Calculated properties

- Cd$_2$S$_4$TeZn$_3$ (space group R3m): DFT-PBE (remark: without LO-TO splitting) highest phonon wavenumber at q = 0 (without LO–TO splitting) 315 cm^-1
- AlO$_4$ScZn (space group R3m): DFT-PBEsol (remark: without LO-TO splitting) highest phonon wavenumber at q = 0 (without LO–TO splitting) 777 cm^-1
- N$_4$Nb$_2$TaZr (space group P3m1): DFT-PBEsol (remark: without LO-TO splitting) highest phonon wavenumber at q = 0 (without LO–TO splitting) 667 cm^-1
- Ni$_5$Pt (space group C2/m): MEAM (force field) (remark: without LO-TO splitting) highest phonon wavenumber at q = 0 (without LO–TO splitting) 284 cm^-1
- ordered Sc$_{0.6}$In$_{0.4}$N (space group I4/mmm): SevenNet-l3i5 (machine-learned potential) (remark: without LO-TO splitting) highest phonon wavenumber at q = 0 (without LO–TO splitting) 583 cm^-1
- ordered K$_{0.5}$Na$_{0.5}$I (space group R$\bar{3}$m): PET-OMat-S (machine-learned potential) (remark: without LO-TO splitting) highest phonon wavenumber at q = 0 (without LO–TO splitting) 141 cm^-1
- CoGeNiSi (space group P2$_1$/m): SevenNet-l3i5 (machine-learned potential) (remark: without LO-TO splitting) highest phonon wavenumber at q = 0 (without LO–TO splitting) 368 cm^-1
- FeCu3 (space group P4/mmm): SevenNet-l3i5 (machine-learned potential) (remark: without LO-TO splitting) highest phonon wavenumber at q = 0 (without LO–TO splitting) 271 cm^-1
- CHf$_3$NZr (space group Amm2): DFT-PBEsol (remark: without LO-TO splitting) highest phonon wavenumber at q = 0 (without LO–TO splitting) 629 cm^-1
- Ag$_6$Au (space group R$\bar{3}$): PET-OMat-S (machine-learned potential) (remark: without LO-TO splitting) highest phonon wavenumber at q = 0 (without LO–TO splitting) 145 cm^-1
- Al$_2$CuIr (space group P6$_3$mc): DFT-PBEsol (remark: without LO-TO splitting) highest phonon wavenumber at q = 0 (without LO–TO splitting) 387 cm^-1
- C$_2$SiW (space group P3m1): DFT-PBEsol (remark: without LO-TO splitting) highest phonon wavenumber at q = 0 (without LO–TO splitting) 780 cm^-1
- Ta2WMo2 (space group Fmmm): EAM (force field) (remark: without LO-TO splitting) highest phonon wavenumber at q = 0 (without LO–TO splitting) 245 cm^-1
- AlN$_3$ScY (space group P3m1): DFT-PBEsol (remark: without LO-TO splitting) highest phonon wavenumber at q = 0 (without LO–TO splitting) 659 cm^-1
- ScSi$_4$Zr$_3$ (space group Imm2): PET-MAD-S 1.6 (machine-learned potential) (remark: without LO-TO splitting) highest phonon wavenumber at q = 0 (without LO–TO splitting) 394 cm^-1
- beta-InSe (space group P63/mmc): r2SCAN+D3(BJ) (remark: without LO-TO splitting) highest phonon wavenumber at q = 0 (without LO–TO splitting) 228 cm^-1 [measured: highest zone-centre phonon = 227 cm⁻¹ (micro-Raman at room temperature)]
- Co$_2$Ni$_3$ (space group Immm): MEAM (force field) (remark: without LO-TO splitting) highest phonon wavenumber at q = 0 (without LO–TO splitting) 328 cm^-1
- MoSi$_6$TaW (space group Fmm2): PET-MAD-S 1.6 (machine-learned potential) (remark: without LO-TO splitting) highest phonon wavenumber at q = 0 (without LO–TO splitting) 412 cm^-1
- MoN$_2$Ti (space group P$\bar{6}$m2): PET-MAD-S 1.6 (machine-learned potential) (remark: without LO-TO splitting) highest phonon wavenumber at q = 0 (without LO–TO splitting) 651 cm^-1
- CdZn4S5 (space group R3m): PET-MAD-S 1.6 (machine-learned potential) (remark: without LO-TO splitting) highest phonon wavenumber at q = 0 (without LO–TO splitting) 346 cm^-1
- GeS$_2$Se$_2$Sn (space group P2/m): PBE+D3(BJ) (remark: without LO-TO splitting) highest phonon wavenumber at q = 0 (without LO–TO splitting) 326 cm^-1
- N$_3$Sc$_2$V (space group P$\bar{3}$m1): PET-OMat-S (machine-learned potential) (remark: without LO-TO splitting) highest phonon wavenumber at q = 0 (without LO–TO splitting) 621 cm^-1
- Sn2CGe (space group R3m): MACE-MPA-0 (machine-learned potential) (remark: without LO-TO splitting) highest phonon wavenumber at q = 0 (without LO–TO splitting) 474 cm^-1
- Cd$_3$HgMgTe$_5$ (space group Imm2): MACE-MPA-0 (machine-learned potential) (remark: without LO-TO splitting) highest phonon wavenumber at q = 0 (without LO–TO splitting) 236 cm^-1